Calculated properties

Crystal; Space group; Case; experiment; Method; Remark; Result
Si2CN4; Aea2; -; -; r2SCAN+rVV10; doubtful; hole effective mass mh* harmonically averaged over directions 2.137 m0
CuAu-type InGaP2; -; -; InGaP2 (phase not stated): band gap 1.8 eV; PBEsol+D3(BJ); -; calculated band gap 0.97 eV
Ta4RuCo7 intermetallic; P2/m, monoclinic; -; -; GGA-PBEsol; -; total magnetic moment per atom 0.17 μB/atom
Sc4STe5; C2/m, monoclinic; -; -; BEEF-vdW; doubtful: it includes the strain energy of another functional's geometry; formation energy -1.22 eV/atom
Hf2SSe3; P3m1, trigonal; (0001)-plane biaxial strain: -3%; -; PET-OMat-S+D3(BJ) (machine-learned potential); -; mean atomic volume 22.5 Å³/atom
K2SrPbSn2O7; P3; -; -; GGA-PBEsol; -; "absorption edge at α = 10 μm⁻¹ 3.001 eV; R(589 nm) 12.67 %; refractive index at 589 nm 2.106; imaginary part of the refractive index at 589 nm 0.000; refractive index at 193 nm 1.635; imaginary part of the refractive index at 193 nm 0.753"
lead magnesium tin sulfide Pb3Mg2Sn3S8; Cm, monoclinic; -; -; GGA-PBEsol; -; formation energy -0.70 eV/atom
Ba3LaZn4 intermetallic; P4/mmm, tetragonal; -; -; r²SCAN; -; mean atomic volume 31.8 Å³/atom
InNbO4; C2/c; -; -; SevenNet-0+D3(BJ) (machine-learned potential); -; formation energy -2.19 eV/atom
yttrium ruthenium silicide YRu4Si6; I-42m, tetragonal; -; -; HSE12s; -; calculated band gap 0.00 eV
C16H12N8Te2; P-1, triclinic; -; -; r2SCAN+D3(BJ); -; wavenumber of the lowest-lying optical phonon at the Brillouin zone centre (negative if imaginary) 40.50 cm⁻¹
Ge2S3Te; -; 2D form, isotropic in-plane strain of -0.8%; -; WC; -; density of states N(E) averaged over approximately EF ± 0.2 eV 0.249 states/eV per atom
Sn2As2Te5; P-3m1; -1.5% biaxial strain in the (0001) plane; -; HSE; doubtful; calculated band gap 0.33 eV
Zr7Cr6 intermetallic; R-3m, rhombohedral; same cell size and shape as Ta7Cr6; -; r²SCAN; -; "mean nearest-neighbour distance 2.574 Å; mean radius of the first coordination shell around the zirconium site 2.926 Å"
Ni2SiSe4; Fd-3m, cubic; -; -; WC; -; calculated band gap 0.00 eV
Cu2HgTiS4; I-42m; -; -; SevenNet-l3i5 (machine-learned potential); -; mean atomic volume 20.6 Å³/atom
tetragonal barium molybdate(VI); -; (001)-plane biaxial strain: -1.5%; -; GGA-PBEsol; -; "E(ε) − E(0) 2.703 meV per atom; half-trace of the in-plane stress tensor (compression negative) -1.685 GPa"
selenious anhydride (SeO2); P212121, orthorhombic; -; SeO2 (P42/mbc): volume 14.75 Å³/atom (286 K, diffraction); CHGNet 0.3.0+D3(BJ) (machine-learned potential); -; mean atomic volume 14.6 Å³/atom
NbVMo4 intermetallic; P21/m, monoclinic; (001)-plane biaxial strain: +2.4%; -; r²SCAN; -; calculated band gap 0.00 eV
As3Cl14Br; I4/m, tetragonal; -; -; r²SCAN; -; formation energy -0.57 eV/atom
trilithium niobate (Li3NbO4); I-42m, tetragonal; -; Li3NbO4 (phase not stated): static permittivity 15.8 (ceramic, at microwave frequency, sintered at 930 °C for 2 h); GGA-PBEsol; -; static εr 6.6
gold zinc tin sulfide Au2ZnSnS4; P-42c, tetragonal; -; -; HSE; -; calculated band gap 0.44 eV
MgZr2ScRu2 intermetallic; I4/mmm, tetragonal; -; -; vdW-DF; doubtful: it includes the strain energy of another functional's geometry; ΔE relative to the I4mm configuration -4.829 meV per atom
Zr2NiSi3; P63/mmc; -; -; r²SCAN; -; density of states N(E) averaged over approximately EF ± 0.4 eV 0.379 states/eV per atom